First-principles data

Formula & Space group & Case & Theory & Remark & Result & observed \\
\hline
WTa3SSe7 & P3m1 & - & rev-vdW-DF2 & - & volume per atom 21.4 Å³ per atom & - \\
Ti2Mo2SeTe7 & P3m1 & -1.6% biaxial strain in the (0001) plane & rev-vdW-DF2 & - & a 3.550 Å; lattice constant c 27.81 Å; mass per unit volume 6.892 g/cc; avg. NN distance r_NN 2.716 Å; d_min(Mo–first shell) 2.736 Å; longest Mo bond length in the first coordination shell 2.741 Å & - \\
W2HfCN2 & I4/mmm & - & DFT-PBE & - & average DOS within approximately ±0.2 eV of the Fermi level 0.460 states/eV per atom & - \\
TiVO4 & P-421m & - & DFT-PBEsol & - & a 4.561 Å; lattice constant c 5.771 Å; mass per unit volume 4.503 g/cc; avg. NN distance r_NN 1.898 Å; d_min(O–first shell) 1.873 Å; longest O bond length in the first coordination shell 1.985 Å & - \\
SnGe & C2/m & +1.5% biaxial strain in the (010) plane & DFT-PBE & - & average DOS within approximately ±0.2 eV of the Fermi level 0.477 states/eV per atom; total energy per atom referenced to zero strain 3.984 meV atom⁻¹; average in-plane stress (σ_xx + σ_yy)/2 (tensile > 0) 1.760 GPa & - \\
Fe3NiSi & P2_13 & +1.2% biaxial strain in the (001) plane & SevenNet-l3i5 (machine-learned potential) & - & total energy per atom referenced to zero strain 2.287 meV atom⁻¹; average in-plane stress (σ_xx + σ_yy)/2 (tensile > 0) 2.668 GPa & - \\
In2GaAlO6 & R3 & at 10 GPa & DFT-PBE & - & volume per atom 10.4 Å³ per atom & - \\
NaLaHf2O6 & Fm-3m & - & DFT-PBE & - & theoretical smallest direct gap 2.717 eV & - \\
1T-stannic selenide & P-3m1 & - & revPBE+D3(BJ) & - & volume per atom 24.7 Å³ per atom & volume = 25.74 Å³/atom (diffraction) \\
hexagonal diamond elemental silicon & P6_3/mmc & +1% uniaxial strain along [1-100] & DFT (LDA) & - & lowest q = 0 optical phonon frequency ν_opt (minus sign if imaginary) 98.93 cm⁻¹ & - \\
CuSnAl2S5 & P3m1 & - & rev-vdW-DF2 & - & volume per atom 18.5 Å³ per atom & - \\
boron monoarsenide (BAs) & P6_3/mmc & at 3 GPa & GFN1-xTB (tight binding) & - & volume per atom 15.7 Å³ per atom & BAs (F-43m) at ambient pressure: volume = 13.63 Å³/atom (diffraction) \\
GaAlN2 & P3m1 & - & MACE-MPA-0+D3(BJ) (machine-learned potential) & - & stiffness matrix element C44 91.75 GPa; ν_VRH 0.251; H_V (empirical estimate) 16.13 GPa; aggregate compressional wave velocity V_P 8.241 km/s; transverse acoustic velocity v_T in polycrystalline form 4.754 km/s; Debye temperature (elastic) 707.6 K & - \\
Al3As2Sb & P3m1 & -1% biaxial strain in the (0001) plane & DFT (LDA) & doubtful & average electron effective mass 0.20 m_0 & - \\
GeHf2O6 & C2 & - & MACE-MPA-0 (machine-learned potential) & - & Hill-averaged shear modulus G_H 12.62 GPa; isotropic Young's modulus in the Voigt–Reuss–Hill (VRH) scheme 31.50 GPa; ν_VRH 0.247; aggregate compressional wave velocity V_P 2.822 km/s; transverse acoustic velocity v_T in polycrystalline form 1.635 km/s; Debye temperature (elastic) 197.3 K & - \\
Cs2Pb2Cl3Br3 & P4mm & - & DFT-PBEsol & - & theoretical smallest direct gap 1.891 eV & CsPbBr1.5Cl1.5 (alloy, Pnma): band gap = 2.72 eV \\
CoZn2Al4 & Cmcm & - & DFT-PBE & - & highest spin magnetic moment among all atomic sites 0.000 μ_B & - \\
ZrGeSi2O8 & Cmm2 & - & DFT-PBE & - & volume per atom 9.8 Å³ per atom & - \\
GeSi2 & I-4m2 & +0.5% biaxial strain in the (001) plane & DFT-PBEsol & - & total energy per atom referenced to zero strain 0.489 meV atom⁻¹; average in-plane stress (σ_xx + σ_yy)/2 (tensile > 0) 0.767 GPa & - \\
Ru3Ni & Pmmm & at 5 GPa & DFT-PBEsol & - & volume per atom 12.5 Å³ per atom & - \\
In2PAs & Pmn2_1 & - & DFT (r2SCAN) & - & average electron effective mass 0.05 m_0 & - \\
tantalum dioxide bromide (TaO2Br) & P4/mmm & - & DFT (r2SCAN) & - & mass per unit volume 6.186 g/cc; avg. NN distance r_NN 2.107 Å; a 3.860 Å; lattice constant c 5.275 Å; mean Br-site bond distance (CN = 2) 2.637 Å & - \\
SiGe3 & P-4m2 & - & DFT-PBEsol & - & a 3.967 Å; lattice constant c 5.594 Å; mass per unit volume 4.640 g/cc; avg. NN distance r_NN 2.417 Å; d_min(Ge–first shell) 2.408 Å; longest Ge bond length in the first coordination shell 2.446 Å & - \\
Ga2AlN3 & P3m1 & P3m1 order with 33% unlike pairs & DFT-PBEsol & - & mass per unit volume 5.202 g/cc; avg. NN distance r_NN 1.920 Å; a 3.160 Å; lattice constant c 15.39 Å & - \\